## trigonal Ga5ScN6 (P3m1, No. 156)
DFT (LDA) results
density: 5.753 g/cm³
mean distance to the nearest neighbour: 1.942 Å
lattice constant a: 3.195 Å
lattice constant c: 15.60 Å
mean distance from the Sc site to its 4 nearest neighbours: 2.023 Å

## trigonal YLuO3 (P3m1, No. 156)
HSE06@PBE results
theoretical band gap: 6.18 eV

## trigonal Mo2SSe3 (P3m1, No. 156)
GFN1-xTB (tight binding) results
remark: doubtful: it relaxed to a cell whose proportions differ from the given one's by over 8%
volume: 19.6 Å³ per atom

## WMoN2 (Pmm2), -1% uniaxial strain along [100]
revTPSS results
remark: doubtful: the average over energy may be far from the value at the Fermi level itself, and can even change the other way
density of states within about 0.2 eV of the Fermi level: 0.519 states/eV per atom

## rhombohedral Pb2SSe (R-3m, No. 166)
DFT-PBE results
remark: without LO-TO splitting
highest zone-center phonon: 182 cm⁻¹

## tetragonal Co3Ru3Nb2 (P-4m2, No. 115), -1% uniaxial strain along [100]
RPBE results
density of states within about 0.2 eV of the Fermi level: 1.096 states/eV per atom

## Mo2SeS3, 2D slab, -0.8% uniaxial strain along a shortest lattice vector
DFT-PBE results
electron affinity: 3.86 eV

## tetragonal titania (P42/mnm, No. 136), on the lattice of SnO2
DFT-PBEsol results
shear modulus (Hill average): 78.90 GPa
Young's modulus (Hill average): 186.4 GPa
elastic constant C13: 84.48 GPa
elastic constant C33: 250.9 GPa
elastic constant C44: 88.38 GPa
measured: unstrained TiO2 (P42/mnm): C33 = 480 GPa; unstrained TiO2 (rutile, P42/mnm): shear modulus = 111.5 GPa (polycrystal, 298 K), Young's modulus = 277 GPa, C13 = 149 GPa (single crystal, 293 K), C44 = 125 GPa (single crystal, 293 K)